When ordered GeTe0.5Se0.5 (P63mc) (temperature: 600, bands: hse06, carriers: holes, doping: 19) is calculated with derived from strained cells' stresses (r2SCAN+rVV10), the longitudinal speed of sound is 3.3 km s⁻¹. When IrAl2Ge3 (I4cm) (wavelength: 300, thickness: 10) is calculated with PBEsol, the smallest principal plasma frequency ħω_p is 3.05 eV, the reflectance at 300 nm is 61 %, the localized surface plasmon resonance quality factor −ε1/ε2 at 300 nm is 0.48, the CIE L* is 83, the redness (a*) is 1 and the b* (yellowness/blueness) is 0.00. We ran HSE06 on CsZnInF6 (Imma) and found that its theoretical lowest direct bandgap is 5.45 eV. We ran r2SCAN+rVV10 on NbTaK2O6 (R3m) and found that its ΔHf is -2.9 eV per atom. When AgBa2S2Br2 (I4/mmm) is calculated with PBEsol, the λep⟨(ħω)²⟩ is 121 meV² and the ω_log is 12.2 meV. When PdSe2 (Pnnm) is calculated with r2SCAN, the V/N is 21 A^3/atom. In experiments on PdSe2 (Pbca), the volume is 21.20 Å³/atom (diffraction). We ran r2SCAN+rVV10 on Tl2O (P-3m1) and found that its D_calc is 10.32 g/cc, its formation energy with respect to competing phases is -82 meV per atom and its atomization energy per atom is 3.20 eV per atom. In the lab, Tl2O (R-3m) shows a density of 10.45 g/cm³ and a cohesive energy of 2.69 eV per atom (heats of formation). We ran r2SCAN+U on TaCoSr2O6 (Fm-3m) and found that its D_calc is 7.23 g/cc and its formation energy with respect to competing phases is -21 meV per atom. When RhRb2Cl4F (P4/mmm) is calculated with an independent-particle absorption spectrum (r2SCAN+rVV10, shifted to HSE06's gap), the birefringence at a wavelength of 589 nm is 0.189, the index of refraction at 589 nm is 1.78 and the theoretical absorption onset relative to the band gap is 1.32 eV. We ran r2SCAN+rVV10 on Rb2LiCuTe2 (P-4m2) and found that its theoretical bandgap is 1.4 eV. When K2Li3TlO4 (P-1) is calculated with HSE06, the theoretical lowest direct bandgap is 3.13 eV. We ran r2SCAN+rVV10 on Al7Hf (P4/mmm) and found that its ΔHf is -0.2 eV per atom. We ran r2SCAN+rVV10 on wurtzite-derived orthorhombic SnZnN2 (Pna21) and found that its largest principal effective mass of holes is 1.97 m0, its energy separation to the next band at the valence band maximum is 0.04 eV, its minimum energy separation to the next conduction band for states near the CBM is 2.67 eV, its minimum energy spacing between the highest and second-highest valence bands near the band edge is 0.00 eV and its heavier-carrier mean m* is 1.31 m0. When AlPb4Sb3O13 (R3m) is calculated with r2SCAN, the ΔHf is -1.7 eV per atom. We ran r2SCAN on KNaAl2O7B2 (C2) and found that its ΔHf is -2.8 eV per atom. When Be3PtSc3Si2 (P-62m) is calculated with r2SCAN, the ρph(300 K) along the best-conducting direction (r2SCAN) is 29.38 μΩ cm, the r2SCAN electrical resistivity anisotropy ratio (max/min) is 1.14, the phonon-limited resistivity at 77 K from the Ziman formula (r2SCAN) is 2.80 μΩ cm, the temperature coefficient of the phonon-limited resistivity at room temperature is 0.43 % per K, the Drude relaxation time at room temperature (r2SCAN) is 15.8 fs and the r2SCAN plasma frequency is 3.11 eV.